Simulation summary

With HSE06, we obtain for cubic InNiSb (indium nickel antimonide) in F-43m a calculated band gap Eg of 0.00 eV.
Calculations on tetragonal TaNbAgNi intermetallic in P4mm with r2SCAN yield a mean atomic volume of 16.0 Å³/atom.
Calculations on paramontroseite vanadium(IV) oxide in Pnma ((010)-plane biaxial strain: +1.2%) with r2SCAN yield a mean atomic volume of 10.8 Å³/atom. In the lab, unstrained VO2 (Pnma) shows a volume of 11.21 Å³/atom (diffraction).
With MACE-MPA-0 (machine-learned potential), we obtain for cubic IrRu intermetallic in Pm-3m (remark: without LO-TO splitting) a highest phonon wavenumber at q = 0 (without LO–TO splitting) of 116 cm⁻¹.
Calculations on Y6Pd2LiZn3 in I4mm (on the lattice of Y6Pd2LiAg3) with r2SCAN yield an electronic DOS in a window of about ±0.4 eV centered on the Fermi energy of 0.676 states/eV per atom.
Calculations on hexagonal Al4Pt2GaGe (aluminum platinum gallium germanide) in P-6m2 with r²SCAN-L (remark: doubtful: it includes the strain energy of another functional's geometry) yield an enthalpy of formation of -0.27 eV atom⁻¹.
Calculations on orthorhombic CsNa2P (cesium sodium phosphide) in Pmmn with PET-OMAD-S (machine-learned potential) yield a lowest Γ-point phonon frequency excluding acoustic modes (imaginary reported as negative) of 41.49 cm⁻¹.
Calculations on trigonal BiSrAsO6 in P312 ((0001)-plane biaxial strain: +1.2%) with PET-OMAD-S (machine-learned potential) yield a mean atomic volume of 14.5 Å³/atom.
Calculations on tetragonal TiVRu2Si4 (titanium vanadium ruthenium silicide) in P4/mmm (cell parameters taken from TiVNi2Si4) with PBEsol+DMFT yield a maximum PM-phase persistent d-shell moment of 0.582 μB, a largest instantaneous d-electron local moment of 1.905 μB and a m*/m_band of 1.389.
With vdW-DF-cx, we obtain for orthorhombic InBiO4 (indium bismuth oxide) in Cmcm a mean atomic volume of 15.2 Å³/atom.
With r2SCAN, we obtain for hexagonal CoGe (cobalt monogermanide) in P6/mmm a volumetric mass density of 8.113 g/cm³, an average nearest-neighbour interatomic distance of 2.402 Å, an a-axis length of 4.929 Å, a lattice parameter c of 3.839 Å and a mean bond length between the Co site and its 10 nearest neighbours of 2.435 Å. As measured, CoGe (Ni3Sn4 type, C2/m) has a density of 8.24 g/cm³ (pycnometric).
Calculations on BaSr2ZrAl2O9 in P-3m1 (-0.5% biaxial strain in the (0001) plane) with PBEsol yield a lowest Γ-point phonon frequency excluding acoustic modes (imaginary reported as negative) of 102.8 cm⁻¹.